Calculated properties

- MgPtGa4 (Cmcm): DFT-r2SCAN bulk modulus B 86 GPa
- Gd2Ti2O7 (C2/m): DFT-r2SCAN elastic shear modulus 33.0 GPa, modulus of elasticity 90.7 GPa, Poisson's ratio 0.37, ρ 5.19 g/cm^3, bulk modulus (K) 115 GPa, universal anisotropy index (5G_V/GR + KV/KR − 6) 1.7 [observed: Gd2Ti2O7 (Fd-3m): density 6660 kg/m³, bulk modulus 176 GPa (high-pressure X-ray diffraction)]